PET-MAD-S 1.6 (machine-learned potential) run on Ba2Ca2Au4As3P (Cm, no. 8), at 1 GPa finished: lowest optical phonon at the zone centre (negative if imaginary) = 45.74 cm⁻¹
DFT-PBEsol run on GaBP2 (R3m, no. 160) finished: theoretical smallest direct gap = 1.220 eV
DFT (r2SCAN) run on Ta3V2W (Cmmm, no. 65) finished: density of states within about 0.2 eV of the Fermi level = 1.250 states/eV per atom
DFT (r2SCAN) run on NbSbP2O10 (P4mm, no. 99) finished: volume = 11.7 Å³ per atom
hybrid DFT (HSE06) run on PdHgF6 (R-3) finished: theoretical smallest direct gap = 3.644 eV
MS1 run on YLaPdCu (F-43m, no. 216) finished: formation energy = -0.50 eV per atom
DFT (LDA) run on Zr2NbAu (P4/mmm, no. 123) (remark: without LO-TO splitting) finished: highest zone-center phonon frequency = 211 cm⁻¹
r2SCAN50 run on beta-GaS (P63/mmc), -2.25% uniaxial strain along [0001] finished: theoretical band gap = 4.42 eV [lab value: unstrained GaS (layered hexagonal, P63/mmc): band gap 2.52 eV (photoconductivity spectroscopy)]
hybrid DFT (HSE06) run on PbGeAs2 (I-42d, no. 122) finished: lowest optical phonon at the zone centre (negative if imaginary) = 35.57 cm⁻¹
DFT (r2SCAN) run on InGa4Al3N8 (R3m) finished: hole mass (harmonic mean over directions) = 0.671 m_e
hybrid DFT (HSE06) run on Ga4AlAs3N2 (C2, no. 5) (remark: doubtful: it includes the strain energy of another functional's geometry) finished: formation energy = -0.41 eV per atom
AM05 run on CsInCl3 (Fm-3m, no. 225) finished: formation energy = -1.60 eV per atom
DFT-PBEsol run on MgGa2HfO6 (R3, no. 146) finished: lowest optical phonon at the zone centre (negative if imaginary) = 140.1 cm⁻¹, mean electronic relative permittivity = 4.314, long-wavelength refractive index (mean over directions) = 2.077, birefringence (extraordinary less ordinary index) = -0.050
DFT (r2SCAN) run on Co3Ag2Cu3 (P3m1) finished: net magnetic moment = 0.70 μB per atom
DFT (LDA) run on CsCuC2 (P4/mmm, no. 123) finished: volume = 26.3 Å³ per atom
hybrid DFT (HSE06) run on InSbO4 (Cmcm, no. 63) finished: volume = 14.7 Å³ per atom